First-principles data

Compound; Symmetry; Case; Method; Remark; Result; measured
monoclinic Cu-Zn-Al compound Cu3Zn2Al5; No. 8; +2.4% uniaxial strain along [001]; PBEsol; -; calculated VBM–CBM gap 0.0 eV; -
rhombohedral tantalum tungsten carbide Ta3WC4; No. 166; -1% uniaxial strain along [0001]; PET-MAD-S 1.6 (machine-learned potential); -; "strain energy 0.927 meV atom⁻¹; uniaxial stress σ (positive in tension) -2.692 GPa"; -
cubic scandium antimonide; No. 225; on the lattice of ScAs; rev-vdW-DF2; -; "DOS within ~0.2 eV of EF 0.172 states/eV per atom; avg. Fermi velocity vF 7.955 10⁵ m/s"; -
hexagonal gallium arsenide; No. 186; on the lattice of GaP; PBE; without LO-TO splitting; top zone-centre optical mode 301 cm-1; GaAs (P63mc): highest zone-centre phonon 267 cm⁻¹ (nanostructure, Raman scattering at room temperature)
trigonal Co6TiGe3Si3; No. 156; -2% biaxial strain in the (0001) plane; PBEsol; -; "DOS within ~0.4 eV of EF 0.714 states/eV per atom; near-EF spin polarization -0.71 %; largest on-site spin moment 0.168 μB; strain energy 12.19 meV atom⁻¹; ⟨σ∥⟩ (tension positive) -8.620 GPa"; -
trigonal V2SSe2Te; No. 156; -; PBE+D3(BJ); -; average volume per atom 20 Å³ per atom; -
orthorhombic Ga4PAs2Sb; No. 38; -; PET-OMat-S (machine-learned potential); -; lowest optical phonon frequency at Γ (imaginary shown as negative) 43.80 cm-1; -
trigonal potassium platinum carbide K2PtC2; No. 164; -; PBE; -; average volume per atom 25 Å³ per atom; -
TiW; Cmmm; -; r2SCAN; -; lowest optical phonon frequency at Γ (imaginary shown as negative) 148.7 cm-1; -
AlB5N6; R3; at 6 GPa; PBE; -; calculated direct gap Eg,dir 5.704 eV; -
orthorhombic Ge2N2O; No. 36; -; MACE-MPA-0+D3(BJ) (machine-learned potential); -; average volume per atom 14 Å³ per atom; volume 13.68 Å³/atom (diffraction)
orthorhombic rubidium cobalt sulfide Rb2Co3S4; No. 69; -; HSE06; -; calculated VBM–CBM gap 2.5 eV; -
VNbO4; Pmma; -1.5% uniaxial strain along [010]; PBE; -; net magnetic moment μ 0.3 μB per atom; -
orthorhombic Zr-Nb compound ZrNb3; No. 65; -; PBEsol; -; "DOS within ~0.2 eV of EF 1.595 states/eV per atom; avg. Fermi velocity vF 3.589 10⁵ m/s"; -
cotunnite (lead(II) chloride); -; -0.8% uniaxial strain along [100]; PBEsol; -; average volume per atom 26 Å³ per atom; unstrained PbCl2 (Pnma): volume 25.91 Å³/atom (diffraction)
rhombohedral lithium iron nickel oxide Li2FeNi3O8; No. 166; +0.75% biaxial strain in the (0001) plane; LDA; -; out-of-plane strain normal to (0001) -0.563 %; -
monoclinic WO3; P21/c; +2% biaxial strain in the (001) plane, other dimensions held; r2SCAN; -; calculated VBM–CBM gap 1.3 eV; unstrained WO3 (monoclinic, P21/c): band gap 2.8 eV
monoclinic TiZr3O6Se2; No. 6; -; r2SCAN; -; "cell length a 5.795 Å; unit cell dimension b 3.535 Å; c 8.898 Å; D_calc 5.247 g/cc; average nearest-neighbor distance ⟨dNN⟩ 2.103 Å; lattice parameter β (conventional cell) 92.16 deg"; -
hexagonal KAs4O6I; No. 191; -; LDA; -; lowest optical phonon frequency at Γ (imaginary shown as negative) 48.04 cm-1; -
tetragonal LaGeAs; No. 119; -; MACE-MPA-0 (machine-learned potential); -; "C11 96.13 GPa; C12 57.15 GPa; C13 52.67 GPa; C33 122.3 GPa; C44 0.09 GPa"; -
tetragonal Fe-Co-Ni compound Fe2CoNi; No. 123; -2.25% uniaxial strain along [100]; MEAM (force field); -; "strain energy 0.558 meV atom⁻¹; uniaxial stress σ (positive in tension) -0.676 GPa"; -
TiNbN2; P4/mmm; +1% uniaxial strain along [001]; rev-vdW-DF2; -; "DOS within ~0.2 eV of EF 0.455 states/eV per atom; avg. Fermi velocity vF 8.038 10⁵ m/s; strain energy 2.039 meV atom⁻¹; uniaxial stress σ (positive in tension) 6.024 GPa"; -
Al3Ga3P2As4; Cm; -; PET-OMat-S (machine-learned potential); -; average volume per atom 23 Å³ per atom; -
rhombohedral iron cobalt oxide Fe3Co3O8; No. 166; -; PBE+U; -; net magnetic moment μ 0.6 μB per atom; -
PbGeSe2Te; -; sheet; rVV10; -; formation enthalpy 0.0 eV atom⁻¹; -
HoCo3Si7; R-3c; -; PBE; -; formation enthalpy -0.5 eV atom⁻¹; -
trigonal InAgAsCl; No. 156; +1% biaxial strain in the (0001) plane; r2SCAN; -; lowest optical phonon frequency at Γ (imaginary shown as negative) 24.76 cm-1; -
HfTi2IrSi4; Pm; -; MACE-MPA-0 (machine-learned potential); -; average volume per atom 15 Å³ per atom; -
Ag5FeGe2O8; C2; -; PBE+U; -; average volume per atom 15 Å³ per atom; -
hexagonal molybdenum disilicide; No. 191; -; rSCAN; doubtful: it includes the strain energy of another functional's geometry; E − E(P6222) 669.3 meV atom⁻¹; -
fcc gold; -; -; PBE; -; C44 28.28 GPa; C44 42 GPa (fcc, 298 K)
IrCo; Pm; -3% biaxial strain in the (010) plane; PBE; -; "first-shell Co bond distance (max.) 2.718 Å; out-of-plane strain normal to (010) 1.925 %"; -